DFT results

At the LDA level, MnPSe3 (manganese phosphorus triselenide) [R-3, #148] (remark: not the ground state) shows a largest local spin magnetic moment μ_spin of 4.306 μ_B. In the lab, it shows an ordered moment of 4.666 μB (layered rhombohedral, powder, for Mn, 15 K, neutron magnetic PDF).
According to LDA, SmLaCrGa6 [F-43m] has a calculated bandgap energy of 0.00 eV.